Simulation summary

HSE12s run on Sr4PbSe5 in I4/m finished: calculated energy gap = 2.71 eV
DFT (PBEsol) run on CdLa2VO6 in R-3, in the MgLa2VO6 lattice finished: calculated energy gap = 0.00 eV
DFT (PBEsol) run on KGaSe2 in C2/c, +1.6% equibiaxial strain in (001) finished: calculated energy gap = 2.37 eV
hybrid DFT (HSE06) run on Co6ZnGaPb4 in P6/mmm (remark: doubtful: the cell isn't fully relaxed) finished: calculated energy gap = 0.00 eV
rVV10 run on Mn2Co4In3Ga3 in I4/mmm finished: calculated energy gap = 0.00 eV
DFT (PBEsol) run on Hg3STe2 in Cmc21 finished: calculated energy gap = 0.00 eV
DSH run on Ba3CaTa2O9 in P-3m1, under +4.5% shear between [1-100] and [11-20] finished: calculated energy gap = 6.08 eV
TASK run on In2Al3P5 in R3m finished: calculated energy gap = 2.21 eV
TASK run on Zn3Zr2TiN6 in C2/m finished: calculated energy gap = 1.54 eV
hybrid DFT (HSE06) run on Si2CSn in Fmm2, +3% biaxial strain in the (010) plane, other dimensions held finished: calculated energy gap = 0.29 eV
r2SCAN+D3(BJ)-ATM run on BaScAgTe2Se in Cmcm finished: calculated energy gap = 0.81 eV
hybrid DFT (HSE06) run on Ag3SO4F in P-43m, -2% uniaxial strain along [110] finished: calculated energy gap = 2.59 eV
WC run on ScAuC2 in Amm2 finished: calculated energy gap = 0.00 eV
DD-RSH-CAM run on LaYTa2O8 in P2, +2.4% (001) biaxial strain, out-of-plane dimension fixed finished: calculated energy gap = 6.86 eV
HSEsol+SOC run on WPt in Pmma finished: calculated energy gap = 0.00 eV
evGW0@PBEsol run on GeSi5C6 in P3m1, on the lattice of SnSi5C6 finished: calculated energy gap = 2.56 eV
DFT (LDA) run on CaZnBiH in P3m1 finished: calculated energy gap = 0.66 eV
DD-r2SCANH run on YAt3 in Cmcm finished: calculated energy gap = 2.38 eV
hybrid DFT (HSE06) run on InAlP2 in C2/m finished: calculated energy gap = 0.00 eV; vs experiment: In0.5Al0.5P (zincblende random alloy, F-43m): smallest direct gap = 2.6 eV (film, low-temperature optical absorption)
hybrid DFT (HSE06) run on LiCuSc2S4 in I-42m finished: calculated energy gap = 2.88 eV
DFT (r2SCAN) run on Ge2STe in Cm, +1% equibiaxial strain in (001) (remark: doubtful: it relaxed to a cell whose proportions differ from the given one's by over 8%) finished: calculated energy gap = 0.57 eV
HSEsol run on In4N2PSb in P3m1, -2% biaxial strain in the (0001) plane finished: calculated energy gap = 0.00 eV
M06-2X run on MgHg2Zn5Se8 in P3m1 finished: calculated energy gap = 3.74 eV
hybrid DFT (HSE06) run on ZrPtGa in P63/mmc, +1.5% uniaxial strain along [11-20] finished: calculated energy gap = 0.00 eV